Calculated properties

## C14 TaCo2 [P6_3/mmc, no. 194]
DFT-PBE results
DOS within ~0.4 eV of EF: 1.465 states/eV per atom

## Ge3Si [P-6m2, no. 187], -2% [0001] uniaxial strain
DFT-PBE results
strain-induced change in total energy: 4.357 meV atom⁻¹
σ_uniaxial (tensile > 0): -3.016 GPa

## KScPb2O6 [Amm2], at 4 GPa
PW91 results
remark: doubtful
DOS within ~0.2 eV of EF: 0.086 states/eV per atom

## SnIn2Se4 [I-4m2]
DFT-PBEsol results
atomic volume: 25.6 Å3/atom

## La3TiAl2O9 [P4/mmm, no. 123]
DFT-PBE results
total magnetic moment per atom: 0.05 μB per atom

## GeBi3SbS7 [P3m1, no. 156]
r2SCAN+rVV10 results
remark: doubtful: it includes the strain energy of another functional's geometry
heat of formation: -0.39 eV atom⁻¹

## Mg4SSeTe2 [Cm, no. 8]
PET-MAD-S 1.6 (machine-learned potential) results
atomic volume: 28.8 Å3/atom

## Na2NbAsO6 [R32, no. 155]
revPBE results
heat of formation: -1.55 eV atom⁻¹

## omega-elemental tantalum
DFT-PBE results
Fermi-surface average of vF: 4.416 10⁵ m/s

## cubic SrTiO3 [Pm-3m]
DFT-PBE results
atomic volume: 12.2 Å3/atom
expt.: volume = 11.85 Å³/atom (diffraction)

## IrO2 (iridium(IV) oxide) [P4_2/mnm, no. 136], P = 4 GPa
DFT-PBEsol results
c-axis resistivity scaling figure of merit (ρ0λ): 15.23 10⁻¹⁶ Ω m²

## In4PSb3 [Pmm2, no. 25]
DFT-r2SCAN results
compression modulus: 48 GPa

## C15 TaV2 [Fd-3m, no. 227]
r2SCAN+D3(BJ)+SOC results
atomic volume: 14.6 Å3/atom
expt.: volume = 15.29 Å³/atom (diffraction)

## willemite-II trisilicon tetranitride, biaxially strained by +1% in the (001) plane
AM05 results
calculated Eg^dir: 4.068 eV
expt.: unstrained Si3N4 (cubic spinel, Fd-3m): band gap = 4.8 eV (powder, soft X-ray absorption and emission spectroscopy)

## L12 ScIn3, biaxially strained by -1.5% in the (111) plane
DFT-PBE results
remark: doubtful
Fermi-surface average of vF: 5.659 10⁵ m/s

## stishovite (silicon(IV) oxide) [P4_2/mnm, no. 136]
DFT (LDA) results
heat of formation: -3.16 eV atom⁻¹
expt.: formation enthalpy = -874.4 kJ/mol (stishovite, 298 K)